According to PET-MAD-S 1.6 (machine-learned potential), rutile TiO2 (+1.5% biaxial strain in the (100) plane) has a mean atomic volume of 11 Å³ per atom. Measurements on unstrained TiO2 (P42/mnm) find a volume of 10.41 Å³/atom (diffraction). According to DFT (PBE), HoCo3BC3 (space group P63/m, hexagonal) has a mean atomic volume of 10 Å³ per atom. According to DFT (PBE), LaLuO3 (space group P3m1, trigonal) has a mean atomic volume of 15 Å³ per atom. At the DFT (PBE) level, Tb3Ni7B2 (space group P63/mmc, hexagonal) shows a mean atomic volume of 13 Å³ per atom.